rhombohedral VNbCSi (R3m); LDA; average DOS within approximately ±0.2 eV of the Fermi level: 0.920 states/eV per atom; mean carrier speed at the Fermi energy: 3.426 10⁵ m/s
beta-H2NiO2, started as P-3m1; rev-vdW-DF2; net magnetization: 0.40 μ_B/atom
monoclinic ordered Cd0.25Zn0.75O (Cm), on the lattice of MgZn3O4; HSE06@PBE; calculated VBM–CBM gap: 2.08 eV [expt.: Cd0.25Zn0.75O (alloy, P63mc): band gap = 2.46 eV (film, near-band-edge luminescence)]
wurtzite ZnSe; GW (G₀W₀@PBE); calculated VBM–CBM gap: 2.36 eV [expt.: band gap = 2.8 eV (wurtzite, 300 K, direct)]
wurtzite SiGe (P63mc); PBEsol; conduction-band effective mass: 0.27 mₑ
Pb2HfGeN4 (Cm); HSE06@PBE; calculated Eg (direct): 3.096 eV
orthorhombic Ti2TaPd3Ge3 (Amm2); r2SCAN; a-axis length: 3.764 Å; cell parameter along the b axis: 11.34 Å; c-axis length: 6.591 Å; density ρ: 9.606 g/cm3; mean distance to the closest neighbouring atom: 2.552 Å; shortest Pd nearest-neighbour distance: 2.449 Å
triclinic LiGaMo2O8 (P-1), -2.4% biaxial strain in the (010) plane; PBEsol; static dielectric constant κ: 11.0